{"compound": "calcite-type ScBO3", "space_group": "R-3c, No. 167", "method": "HSE06", "volume [Å^3/atom]": 10.0, "experiment": "volume = 9.93 Å³/atom (diffraction)"}
{"compound": "RbAgBr3Cl", "space_group": "C2, No. 5", "method": "r²SCAN+rVV10", "volume [Å^3/atom]": 30.7}
{"compound": "Pb2Bi4Sb2Te11", "space_group": "R-3m, No. 166", "method": "r2SCAN", "volume [Å^3/atom]": 35.5}
{"compound": "TlMoCl6", "space_group": "R3, No. 146", "method": "r²SCAN+U+rVV10", "volume [Å^3/atom]": 26.2}
{"compound": "NaBiTi2O6", "space_group": "P4mm, No. 99", "method": "r2SCAN", "volume [Å^3/atom]": 12.6}
{"compound": "BaMn3O4", "space_group": "P2_1, No. 4", "method": "r²SCAN+U", "volume [Å^3/atom]": 15.8}
{"compound": "BaNiCrS3", "space_group": "Cmcm", "method": "r2SCAN", "volume [Å^3/atom]": 19.9}
{"compound": "Sr2GeS4", "space_group": "P21/m", "method": "r2SCAN", "volume [Å^3/atom]": 25.4}